With isotropic Eliashberg theory in PBEsol, we obtain for cubic mercury polonide (#225) an isotropic Eliashberg T$_c$ of 4.0 K.
When AlLa3 (Pm-3m) is measured, the superconducting temperature is 6.06 K (roughly, by heat capacity, on a single crystal). With isotropic Eliashberg theory in PBEsol, we obtain for cubic AlLa$_3$ (#221) an isotropic Eliashberg T$_c$ of 10.4 K.
Calculations on cubic LuRu (#221) with isotropic Eliashberg theory in PBEsol yield an isotropic Eliashberg T$_c$ of 0.3 K.
Calculations on tetragonal MoPdZr$_2$ (#123) with isotropic Eliashberg theory in PBEsol yield an isotropic Eliashberg T$_c$ of 0.4 K.